CdHgS₂ (#122) by Stillinger-Weber (force field) -> volume 25.0 Å^3/atom
Al₃As₂GaP₂ (#35) by SCAN+rVV10 -> volume 21.5 Å^3/atom
RbNa4CuO2Se (P4/mmm) by HSE12 -> volume 21.8 Å^3/atom
10H-CSi (#156), pressurized to 12 GPa by r2SCAN+D4 -> volume 9.8 Å^3/atom; vs expt.: CSi (P3m1) at ambient pressure: volume 10.34 Å³/atom (diffraction)
LiSe₂Zr (#164) by HISS -> volume 19.9 Å^3/atom
GaCl2I (P-1), at 1 GPa by rVV10 -> volume 29.3 Å^3/atom
Hf3TiN4 (I4/mmm) by GGA-PBEsol -> volume 11.0 Å^3/atom
β-Nb2C (P-31m) by LAK -> volume 14.4 Å^3/atom